How well do first-principles methods describe D019 WCo3 (P63/mmc)?

Lattice constant a: calculated: DFT (PBE) 5.107 Å; DFT (PBEsol) 5.046 Å; r2SCAN meta-GGA 5.053 Å | measured: 5.13 Å (Ni3Sn type (D0_19), X-ray diffraction); 5.12 Å (DO19); 5.11 Å (D019, Ni3Sn type)
Volume: calculated: r²SCAN+rVV10 11.25 Å³/atom; EAM (force field) 12.14 Å³/atom; MACE-MPA-0 (machine-learned potential) 11.58 Å³/atom; r2SCAN meta-GGA 11.5 Å³/atom; PET-OMat-S (machine-learned potential) 11.52 Å³/atom; DFT (PBEsol) 11.15 Å³/atom; DFT (PBE) 11.57 Å³/atom; BEEF-vdW 11.65 Å³/atom; CHGNet 0.3.0 (machine-learned potential) 11.56 Å³/atom; optPBE-vdW 11.63 Å³/atom | measured: 11.69 Å³/atom (diffraction)
Lattice constant c: calculated: r2SCAN meta-GGA 4.109 Å; DFT (PBE) 4.094 Å; DFT (PBEsol) 4.045 Å | measured: 4.13 Å (Ni3Sn type (D0_19), X-ray diffraction); 4.116 Å (quoted from experiment); 4.12 Å (DO19)